With r2SCAN, we obtain for Y7In8GeTe16 (space group R-3m) a mass per unit volume of 5.70 g cm⁻³, an E<sub>compound</sub> − E<sub>competing</sub> phases of 62 meV atom⁻¹, an E<sub>coh</sub> of 3.79 eV per atom and a density of states at the Fermi energy of 0.09 per eV per atom.

Calculations on HgGaSbTe (space group P2221) with r2SCAN+rVV10 yield a mass per unit volume of 6.79 g cm⁻³, an E<sub>compound</sub> − E<sub>competing</sub> phases of 61 meV atom⁻¹, an E<sub>coh</sub> of 2.40 eV per atom and a density of states at the Fermi energy of 0.00 per eV per atom.

With r2SCAN, we obtain for SrS3 (space group Aea2) a mass per unit volume of 3.03 g cm⁻³, an E<sub>compound</sub> − E<sub>competing</sub> phases of 32 meV atom⁻¹ and an E<sub>coh</sub> of 3.85 eV per atom.

Calculations on InAsSe (space group Pnma, no. 62) with optB86b-vdW yield a mass per unit volume of 5.58 g cm⁻³ and an E<sub>compound</sub> − E<sub>competing</sub> phases of 37 meV atom⁻¹.

Calculations on Sn2O3 (space group P21/c) with r2SCAN yield a mass per unit volume of 6.15 g cm⁻³, an E<sub>compound</sub> − E<sub>competing</sub> phases of 8 meV atom⁻¹ and an E<sub>coh</sub> of 4.64 eV per atom.

Calculations on LaMg<sub>4</sub>Sn<sub>2</sub> (space group P4<sub>2</sub>/mnm, no. 136) with r2SCAN yield a mass per unit volume of 4.43 g cm⁻³, an E<sub>compound</sub> − E<sub>competing</sub> phases of 19 meV atom⁻¹, an E<sub>coh</sub> of 2.88 eV per atom and a density of states at the Fermi energy of 0.31 per eV per atom.

Calculations on Mg<sub>26</sub>NiSe<sub>27</sub> (space group Fm-3m, no. 225) with B3LYP yield a mass per unit volume of 4.14 g cm⁻³ and an E<sub>compound</sub> − E<sub>competing</sub> phases of 128 meV atom⁻¹.

With r2SCAN, we obtain for Zr<sub>4</sub>Co<sub>4</sub>Si<sub>7</sub> (space group I4/mmm, no. 139) a mass per unit volume of 6.33 g cm⁻³, an E<sub>compound</sub> − E<sub>competing</sub> phases of 10 meV atom⁻¹, an E<sub>coh</sub> of 5.72 eV per atom and a density of states at the Fermi energy of 0.37 per eV per atom.

Calculations on Ba7Sr8Ca(O2)16 (space group P1) with r2SCAN0 yield a mass per unit volume of 5.01 g cm⁻³ and an E<sub>compound</sub> − E<sub>competing</sub> phases of 32 meV atom⁻¹.

Calculations on Ba<sub>3</sub>AlAs<sub>3</sub> (space group Cmce, no. 64) with r2SCAN yield a mass per unit volume of 4.78 g cm⁻³, an E<sub>compound</sub> − E<sub>competing</sub> phases of -47 meV atom⁻¹ and an E<sub>coh</sub> of 3.90 eV per atom. Experimentally, it has a density of 4.87 g/cm³ (orthorhombic, 200 K, from X-ray cell).

Calculations on Ca<sub>2</sub>BiVO<sub>6</sub> (space group Cmc2<sub>1</sub>, no. 36) with r2SCAN yield a mass per unit volume of 4.93 g cm⁻³, an E<sub>compound</sub> − E<sub>competing</sub> phases of -40 meV atom⁻¹ and an E<sub>coh</sub> of 5.52 eV per atom.

Calculations on Cu<sub>8</sub>Cd<sub>3</sub>RhSn<sub>4</sub>Te<sub>8</sub>Se<sub>8</sub> (space group Imm2, no. 44) with r2SCAN+rVV10 yield a mass per unit volume of 6.06 g cm⁻³, an E<sub>compound</sub> − E<sub>competing</sub> phases of 85 meV atom⁻¹, an E<sub>coh</sub> of 3.35 eV per atom and a density of states at the Fermi energy of 0.11 per eV per atom.

Calculations on Au<sub>2</sub>ZnGa<sub>2</sub> (space group P-3m1, no. 164) with r2SCAN yield a mass per unit volume of 11.15 g cm⁻³, an E<sub>compound</sub> − E<sub>competing</sub> phases of 61 meV atom⁻¹, an E<sub>coh</sub> of 2.97 eV per atom and a density of states at the Fermi energy of 0.24 per eV per atom.

With r2SCAN, we obtain for Sr<sub>4</sub>NiRe<sub>2</sub>O<sub>12</sub> (space group R-3m, no. 166) a mass per unit volume of 6.88 g cm⁻³, an E<sub>compound</sub> − E<sub>competing</sub> phases of -8 meV atom⁻¹ and an E<sub>coh</sub> of 5.67 eV per atom.

Calculations on Sc<sub>2</sub>GaAs (space group Cmcm, no. 63) with r2SCAN yield a mass per unit volume of 4.78 g cm⁻³, an E<sub>compound</sub> − E<sub>competing</sub> phases of 8 meV atom⁻¹, an E<sub>coh</sub> of 4.57 eV per atom and a density of states at the Fermi energy of 0.43 per eV per atom.

With r2SCAN, we obtain for CaMnGe (space group P4/nmm, no. 129) a mass per unit volume of 4.34 g cm⁻³, an E<sub>compound</sub> − E<sub>competing</sub> phases of -94 meV atom⁻¹ and an E<sub>coh</sub> of 3.69 eV per atom.

Calculations on ZrNb<sub>3</sub>C<sub>4</sub> (space group Pm-3m, no. 221) with r2SCAN yield a mass per unit volume of 7.45 g cm⁻³, an E<sub>compound</sub> − E<sub>competing</sub> phases of 27 meV atom⁻¹, an E<sub>coh</sub> of 7.65 eV per atom and a density of states at the Fermi energy of 0.33 per eV per atom.

With r2SCAN+rVV10, we obtain for NbTe<sub>2</sub> (space group P6<sub>3</sub>/mmc, no. 194) a mass per unit volume of 6.92 g cm⁻³, an E<sub>compound</sub> − E<sub>competing</sub> phases of -49 meV atom⁻¹, an E<sub>coh</sub> of 4.47 eV per atom and a density of states at the Fermi energy of 0.31 per eV per atom. As measured, NbTe2 (hexagonal) has a density of 7.6 g/cm³ (298 K).

Calculations on Ti2MoIn (space group P4/mmm) with r2SCAN yield a mass per unit volume of 7.32 g cm⁻³, an E<sub>compound</sub> − E<sub>competing</sub> phases of -90 meV atom⁻¹, an E<sub>coh</sub> of 4.64 eV per atom and a density of states at the Fermi energy of 0.66 per eV per atom.

With r2SCAN+rVV10, we obtain for Rb<sub>3</sub>Sb<sub>2</sub>Cl<sub>9</sub> (space group Pnma, no. 62) a mass per unit volume of 3.19 g cm⁻³, an E<sub>compound</sub> − E<sub>competing</sub> phases of 8 meV atom⁻¹ and an E<sub>coh</sub> of 3.07 eV per atom.

With r2SCAN, we obtain for Pb<sub>2</sub>SiSe<sub>4</sub> (space group P2<sub>1</sub>/c, no. 14) a mass per unit volume of 6.01 g cm⁻³, an E<sub>compound</sub> − E<sub>competing</sub> phases of -20 meV atom⁻¹ and an E<sub>coh</sub> of 3.55 eV per atom.

Calculations on Ba<sub>2</sub>SrTi<sub>2</sub>O<sub>7</sub> (space group I4/mmm, no. 139) with r2SCAN+rVV10 yield a mass per unit volume of 5.75 g cm⁻³, an E<sub>compound</sub> − E<sub>competing</sub> phases of 7 meV atom⁻¹ and an E<sub>coh</sub> of 6.44 eV per atom.

Calculations on Sc<sub>5</sub>MgGa<sub>3</sub> (space group P6<sub>3</sub>/mcm, no. 193) with r2SCAN yield a mass per unit volume of 4.22 g cm⁻³, an E<sub>compound</sub> − E<sub>competing</sub> phases of 7 meV atom⁻¹, an E<sub>coh</sub> of 3.91 eV per atom and a density of states at the Fermi energy of 0.62 per eV per atom.

Calculations on Hg2SeS (space group P-4m2) with r2SCAN+rVV10 yield a mass per unit volume of 7.80 g cm⁻³, an E<sub>compound</sub> − E<sub>competing</sub> phases of 38 meV atom⁻¹, an E<sub>coh</sub> of 2.03 eV per atom and a density of states at the Fermi energy of 0.01 per eV per atom.

Calculations on MgPt<sub>7</sub> (space group Fm-3m, no. 225) with r2SCAN yield a mass per unit volume of 18.96 g cm⁻³, an E<sub>compound</sub> − E<sub>competing</sub> phases of -18 meV atom⁻¹, an E<sub>coh</sub> of 5.53 eV per atom and a density of states at the Fermi energy of 1.14 per eV per atom.

With r2SCAN, we obtain for CoNi<sub>3</sub>Si<sub>8</sub> (space group Pm-3m, no. 221) a mass per unit volume of 4.98 g cm⁻³, an E<sub>compound</sub> − E<sub>competing</sub> phases of -18 meV atom⁻¹, an E<sub>coh</sub> of 5.06 eV per atom and a density of states at the Fermi energy of 0.14 per eV per atom.

Calculations on AgSbTe (space group Pnma, no. 62) with r2SCAN yield a mass per unit volume of 5.93 g cm⁻³, an E<sub>compound</sub> − E<sub>competing</sub> phases of 25 meV atom⁻¹ and an E<sub>coh</sub> of 2.62 eV per atom.

Calculations on Ti13In3 (space group Amm2) with r2SCAN yield a mass per unit volume of 5.50 g cm⁻³, an E<sub>compound</sub> − E<sub>competing</sub> phases of 53 meV atom⁻¹, an E<sub>coh</sub> of 4.35 eV per atom and a density of states at the Fermi energy of 0.75 per eV per atom.

With r2SCAN, we obtain for CaPd<sub>2</sub>Cu (space group I4/mmm, no. 139) a mass per unit volume of 7.96 g cm⁻³, an E<sub>compound</sub> − E<sub>competing</sub> phases of 153 meV atom⁻¹, an E<sub>coh</sub> of 3.93 eV per atom and a density of states at the Fermi energy of 0.33 per eV per atom.

Calculations on Gd2S3-type Sc<sub>2</sub>O<sub>3</sub> with r2SCAN yield a mass per unit volume of 4.44 g cm⁻³, an E<sub>compound</sub> − E<sub>competing</sub> phases of 151 meV atom⁻¹ and an E<sub>coh</sub> of 7.02 eV per atom. In the lab, Sc2O3 (Ia-3) shows a density of 3.86 g/cm³ (calculated theoretical (pore-free) density) and a cohesive energy of 7.03 eV per atom (with the zero-point motion left in, extrapolated to 0 K, from enthalpies of formation and atomisation).

Calculations on BaMg<sub>2</sub>Ga<sub>2</sub>N<sub>4</sub> (space group Cm, no. 8) with r2SCAN yield a mass per unit volume of 5.27 g cm⁻³, an E<sub>compound</sub> − E<sub>competing</sub> phases of -21 meV atom⁻¹ and an E<sub>coh</sub> of 4.16 eV per atom.

With r2SCAN, we obtain for KMgSb (space group P4/nmm, no. 129) a mass per unit volume of 3.22 g cm⁻³, an E<sub>compound</sub> − E<sub>competing</sub> phases of -125 meV atom⁻¹ and an E<sub>coh</sub> of 2.45 eV per atom.